Calculated properties

Task: estimate the HSE06 result for Hf3Pd4Si4 (Immm) (on the lattice of Nb3Pd4Si4).
Answer: computed VBM–CBM gap 0.0 eV

Q: What does LDA give for WVS4 (Cmm2)?
A: The computed VBM–CBM gap is 0.0 eV.

Task: estimate the r2SCAN+SOC result for MoRh4Ti5 (P4/mmm).
Answer: computed VBM–CBM gap 0.0 eV

Q: What does HSE06@PBE give for Cd5MgS3Se3 (P3m1)?
A: The computed VBM–CBM gap is 1.7 eV.

Task: estimate the HSE06+D3(BJ) result for C4HN5 (P21/c) (+0.8% biaxial strain in the (010) plane).
Answer: computed VBM–CBM gap 5.2 eV

Q: What does r2SCAN give for FH11La4 (Cm)?
A: The computed VBM–CBM gap is 1.5 eV.

Q: What does B3LYP give for scheelite-type LuVO4 (I41/a)?
A: The computed VBM–CBM gap is 4.4 eV.
In experiments on LuVO4 (I41/amd), the band gap is 3.8 eV (single crystal).

Task: estimate the HSE06 result for VCr5 (Cmmm).
Answer: computed VBM–CBM gap 0.0 eV

Q: What does DD-RSH-CAM give for potassium tetratitanate (C2/m) (under uniaxial strain of +2.4% in the [010] direction, other dimensions fixed)?
A: The computed VBM–CBM gap is 6.5 eV.
When unstrained K2Ti4O9 (C2/m) is measured, the band gap is 3.54 eV (optical absorption edge).

Task: estimate the HISS+SOC result for CoIr2Zr (P4/mmm) (ε_biax = -1.2% in the (100) plane).
Answer: computed VBM–CBM gap 0.0 eV

Task: estimate the HSE06+D3(BJ) result for SSe3SnZr (Cm) (ε_biax = -0.8% in the (100) plane) (remark: doubtful).
Answer: computed VBM–CBM gap 0.3 eV

Q: What does HSE06 give for C3NV2Zr2 (R-3m)?
A: The computed VBM–CBM gap is 0.0 eV.

Q: What does r2SCAN+rVV10 give for OsV10 (C2/m)?
A: The computed VBM–CBM gap is 0.0 eV.

Task: estimate the HSE06 result for Ag2IrMo2Pt3 (Pmm2).
Answer: computed VBM–CBM gap 0.0 eV

Q: What does MS0 give for In4N2PSb (Cm)?
A: The computed VBM–CBM gap is 0.0 eV.

Q: What does DD-r2SCANH give for Mg3Se2Te3Zn2 (Imm2)?
A: The computed VBM–CBM gap is 3.1 eV.

Task: estimate the r2SCAN result for CaCdHP (P63mc) (ε_biax = -1% in the (0001) plane).
Answer: computed VBM–CBM gap 1.4 eV

Task: estimate the HSE06+D3(BJ) result for Ga7InSe6Te2 (P3m1) (P = 6 GPa).
Answer: computed VBM–CBM gap 0.4 eV

Task: estimate the HSE06+D3 result for Ga4S4SeTe (Cm) (in the Al4S4TeSe lattice).
Answer: computed VBM–CBM gap 0.7 eV

Q: What does ωB97X give for AuKPSe3 (C2/m) (uniaxially strained by +2.4% along [100])?
A: The computed VBM–CBM gap is 6.5 eV.
Experiment gives unstrained AuKPSe3 (C2/m) a band gap of 1.93 eV (powder, 295 K, diffuse reflectance absorption edge).

Task: estimate the HSE06+D3 result for BrI2 (C2) (uniaxially strained by -1% along [100]) (remark: doubtful: it relaxed to a cell whose proportions differ from the given one's by over 8%).
Answer: computed VBM–CBM gap 2.3 eV

Q: What does LDA give for AlAsInP (P3m1) (under uniaxial strain of +3% in the [1-100] direction, other dimensions fixed)?
A: The computed VBM–CBM gap is 0.6 eV.

Task: estimate the r2SCAN result for a 2D sheet of HfS2Te2Zr (+0.5% in-plane uniaxial strain perpendicular to the shortest lattice vector).
Answer: computed VBM–CBM gap 0.0 eV

Task: estimate the OFR2 result for tantalum diselenide (R-3m) (ε_biax = +1.6% in the (0001) plane).
Answer: computed VBM–CBM gap 0.0 eV
When unstrained TaSe2 (phase not stated) is measured, the band gap is 0 eV (a metal, no gap).